DFT results

HSE predicts that InGa5P6 (R3) (remark: without LO-TO splitting) has a highest-frequency Γ mode without LO–TO splitting of 387 cm^-1.
GGA-PBEsol gives ScLaO2S (#99) a directionally averaged hole effective mass (harmonic mean) of 0.857 m₀, a Voigt–Reuss–Hill shear modulus of 38.18 GPa, a Young's modulus (Voigt–Reuss–Hill average) of 101.5 GPa, an elastic stiffness c11 of 192.9 GPa and an elastic stiffness c12 of 70.35 GPa.
r²SCAN predicts that Al2B3N5 (#44) has a maximum first-shell bond length around aluminum of 1.870 Å.
HSE predicts that SiGe4C (P3m1) (at 4.5 GPa) has a lowest zone-center optical phonon frequency (negative if imaginary) of 64.38 cm^-1.
M06-SX predicts that ZrCaN2 (#166) (at 12 GPa) has a computed band gap of 1.58 eV.
r²SCAN predicts that anti-CdI2-type tantalum hemicarbide has an in-plane ρλ product of 24.08 10⁻¹⁶ Ω m² and a ρλ along the c-axis of 19.72 10⁻¹⁶ Ω m².
HISS gives Zn3HgSTe3 (#160) an average volume per atom of 27.6 Å3/atom.
vdW-DF-cx predicts that Au2ScHgSi2 (#187) (remark: without LO-TO splitting) has a highest-frequency Γ mode without LO–TO splitting of 333 cm^-1.
r²SCAN predicts that PtLaP (#187) has a density of 9.517 g/cm³, an average nearest-neighbor distance ⟨dNN⟩ of 2.692 Å, a cell parameter a of 4.230 Å, a unit cell dimension c of 4.110 Å and an average of the 12 shortest interatomic distances from the La site of 3.192 Å.
vdW-DF3-opt1 predicts that Ir2CuPtAl4 (C222) has a density of states within about 0.4 eV of the Fermi energy of 0.312 states/eV per atom.
GGA-PBEsol gives Al4AuPt5Ca2 (#65) a B0 of 139 GPa.
LDA+SOC gives lanthanum oxybromide (#129) (at 1.5 GPa) an average volume per atom of 19.6 Å3/atom. Experimentally, LaOBr (P4/nmm) at ambient pressure has a volume of 21.31 Å³/atom (diffraction).
GGA-PBEsol gives Sn2HfGeO8 (#47) a directionally averaged hole effective mass (harmonic mean) of 1.765 m₀, a Voigt–Reuss–Hill shear modulus of 95.16 GPa, a Young's modulus (Voigt–Reuss–Hill average) of 246.9 GPa, a νH of 0.297 and a vL (polycrystal) of 6.712 km s⁻¹.
r²SCAN gives PtCo4 (#71) (on the lattice of Co4Ni) a density of states within about 0.2 eV of the Fermi energy of 0.826 states/eV per atom, a spin polarization near the Fermi level of -68.24 % and a maximum atom-resolved spin moment of 1.921 μB.
HISS predicts that Sn3Pd2 (#164) (on the lattice of Pd2Ga3) has a lowest zone-center optical phonon frequency (negative if imaginary) of 107.0 cm^-1.
BLYP gives CrFeCoSi (F-43m) a density of states within about 0.2 eV of the Fermi energy of 0.725 states/eV per atom, an average Fermi velocity of 1.480 10⁵ m/s, a spin polarization near the Fermi level of 99.90 % and a maximum atom-resolved spin moment of 1.685 μB.
PET-OMAD-S (machine-learned potential) gives Zn6Ru2Cd3Ca (#160) a formation enthalpy of -0.13 eV/atom.
rigid-ion Morse (force field) gives ZrMg6O8 (#225) (remark: without LO-TO splitting) a highest-frequency Γ mode without LO–TO splitting of 884 cm^-1.
GGA-PBEsol gives NiAlAs (F-43m) a density of states within about 0.2 eV of the Fermi energy of 0.240 states/eV per atom, an average Fermi velocity of 5.999 10⁵ m/s, a Voigt–Reuss–Hill shear modulus of 45.26 GPa, a Young's modulus (Voigt–Reuss–Hill average) of 121.5 GPa, an elastic stiffness c11 of 170.7 GPa and an elastic stiffness c12 of 106.4 GPa.
AM05 predicts that TiAl3 (P4/mmm) has a density of states within about 0.2 eV of the Fermi energy of 0.774 states/eV per atom and an average Fermi velocity of 3.904 10⁵ m/s.
HSE predicts that LiZrCu4 (F-43m) has a νH of 0.291, a vL (polycrystal) of 5.020 km s⁻¹, a polycrystalline shear wave velocity of 2.724 km s⁻¹ and a θD from elastic constants of 373.9 K.
r²SCAN gives Zn5Se4Te (#44) a B0 of 61 GPa.
GGA-PBEsol predicts that Hg2CdSTe2 (#21) has a computed band gap of 0.00 eV.
PET-OMat-S (machine-learned potential) gives Cd5Mg3S5Te3 (#156) an average volume per atom of 28.7 Å3/atom.
GGA-PBEsol predicts that Mg2NaRbAs2 (#99) has an elastic stiffness c13 of 14.42 GPa, an elastic stiffness c33 of 22.67 GPa, an elastic stiffness c44 of 9.41 GPa, a νH of 0.242, a vL (polycrystal) of 3.632 km s⁻¹ and a polycrystalline shear wave velocity of 2.119 km s⁻¹.
r²SCAN predicts that InKS2 (#119) (remark: without LO-TO splitting) has a highest-frequency Γ mode without LO–TO splitting of 300 cm^-1.
LAK predicts that Cu3Pd (#194) has a density of states within about 0.2 eV of the Fermi energy of 0.320 states/eV per atom.
GGA-PBEsol predicts that Cu2ZnHfSe4 (I-4) (remark: without LO-TO splitting) has a highest-frequency Γ mode without LO–TO splitting of 236 cm^-1.
GGA-PBEsol predicts that CdBe3Se2Te2 (#5) has a directionally averaged hole effective mass (harmonic mean) of 0.331 m₀, a Voigt–Reuss–Hill shear modulus of 33.46 GPa, a Young's modulus (Voigt–Reuss–Hill average) of 85.06 GPa, a max. Γ phonon freq. (computed cell) of 517.8 cm^-1, a mixing energy relative to Be2SeTe and Cd2SeTe in the I-42d structure of 39.29 meV per atom and a νH of 0.271.
optPBE-vdW gives Cs6OTeS (#156) an electron band mass of 0.34 m₀.
HSE predicts that CaMg2BN3 (#194) (remark: without LO-TO splitting) has a highest-frequency Γ mode without LO–TO splitting of 1830 cm^-1.
r²SCAN gives CoYSi2 (#63) (on the lattice of LaCoSi2) a magnetic moment of 0.17 μB per atom.